Simulation summary

Mg2PN3 (Cmc21) | DFT-HSE06 | cell volume per atom: 10.8 Å3/atom; vs experimental value: volume 10.87 Å³/atom (diffraction)
Li2BeGeO4 (#82) | DFT-r2SCAN | cell volume per atom: 9.3 Å3/atom
B32 LiCd | DFT-r2SCAN | cell volume per atom: 18.6 Å3/atom
spinel magnesium scandium sulfide | DFT-r2SCAN | cell volume per atom: 21.6 Å3/atom; vs experimental value: volume 21.43 Å³/atom (diffraction)